Calculated properties

According to PET-OMat-S+D3(BJ) (machine-learned potential), PbMg3SeTe3 in Pmm2 (remark: without LO-TO splitting) has a highest zone-center phonon frequency of 274 cm⁻¹.
In the lab, CO2 (alpha-CO2 (cubic), Pa-3) shows a highest zone-centre phonon of 2344 cm⁻¹ (film, 65 K, infrared transmission spectroscopy). At the rVV10 level, CO2 in Pnma (remark: without LO-TO splitting) shows a highest zone-center phonon frequency of 2320 cm⁻¹.
At the SevenNet-0 (machine-learned potential) level, BeCu3O4 in P-43m (remark: without LO-TO splitting) shows a highest zone-center phonon frequency of 631 cm⁻¹.
At the GGA-PBEsol level, GaK3P2 in C2/c (remark: without LO-TO splitting) shows a highest zone-center phonon frequency of 480 cm⁻¹.
At the SevenNet-0 (machine-learned potential) level, Pt7Rh2 in P-31m (remark: without LO-TO splitting) shows a highest zone-center phonon frequency of 175 cm⁻¹.
According to GGA-PBEsol, K2ScH5 in P4/mmm (remark: without LO-TO splitting) has a highest zone-center phonon frequency of 1657 cm⁻¹.
At the HSE12s level, Ca3CuN2O in P4/mmm (remark: without LO-TO splitting) shows a highest zone-center phonon frequency of 684 cm⁻¹.
According to HSEsol, C2Si2Ta3Ti in P3m1 (remark: without LO-TO splitting) has a highest zone-center phonon frequency of 685 cm⁻¹.